DFT results

Within r²SCAN, trigonal Zn₃Be₃S₄Te₂ (No. 156) is found to have a volume of 20 Å³/atom.
Within MACE-MPA-0 (machine-learned potential), hexagonal NiCo₃ (No. 194) (-0.8% uniaxial strain along [1-100]) is found to have a volume of 11 Å³/atom.
trigonal Mo₃S₂Te₄ (No. 156) was studied in LDA, where its volume equals 22 Å³/atom.
monoclinic Sn₂H₂Cl₄ (No. 14) (+1% biaxial strain in the (001) plane) was studied in rVV10, where its volume equals 25 Å³/atom.
Within HSE, trigonal Ag₂Mg₂Sr₃As₄ (No. 164) is found to have a volume of 25 Å³/atom.
orthorhombic ordered In₀.₈Al₀.₂P₀.₂As₀.₈ (No. 44) was studied in GGA-PBEsol, where its volume equals 26 Å³/atom.
In experiments on CaMoO4 (I41/a) at ambient pressure, the volume is 12.98 Å³/atom (diffraction). tetragonal calcium molybdate (CaMoO₄) (No. 88) (at 16 GPa) was studied in LDA, where its volume equals 11 Å³/atom.
Within PET-MAD-S 1.6 (machine-learned potential), tetragonal PbBaSe₃ (No. 140) is found to have a volume of 34 Å³/atom.
orthorhombic ordered Mo₀.₅W₀.₅Cr₂ (No. 51) was studied in GGA-PBEsol, where its volume equals 13 Å³/atom.
In experiments on unstrained MgSiP2 (I-42d), the volume is 20.65 Å³/atom (diffraction). Within HSE, chalcopyrite MgSiP2 (I-42d) (-0.5% uniaxial strain along [100]) is found to have a volume of 21 Å³/atom.
tetragonal AgH₄WNTe₄ (No. 82) was studied in HSE06+D3, where its volume equals 22 Å³/atom.
tetragonal Al₇PSb₆ (No. 119) (+1% uniaxial strain along [100]) was studied in r²SCAN, where its volume equals 28 Å³/atom.